DFT results

Calculations on Ag2In2GeS6 (No. 9) with r2SCAN yield a volume per atom of 23.6 Å^3/atom. With r²SCAN+U, we obtain for CuZnW2O8 (copper zinc tungsten oxide) (No. 1) a volume per atom of 11.1 Å^3/atom. Calculations on ScAsTe (No. 129) with r²SCAN+rVV10 yield a volume per atom of 22.0 Å^3/atom. Calculations on intermetallic V5Cr4Ru (No. 166) with r2SCAN yield a volume per atom of 12.9 Å^3/atom. Calculations on Cu3Se2 (copper selenide) (No. 113) with PBEsol yield a volume per atom of 16.8 Å^3/atom. As measured, it has a volume of 17.56 Å³/atom (diffraction). With r²SCAN+U, we obtain for Gd3CuO6 (Cmc21) a volume per atom of 13.8 Å^3/atom. Calculations on Ruddlesden-Popper Sr3Cr2O7 (I4/mmm) with r²SCAN+U yield a volume per atom of 12.3 Å^3/atom. Calculations on FeTe3O7Cl (P21/c) with r²SCAN+U+rVV10 yield a volume per atom of 16.6 Å^3/atom.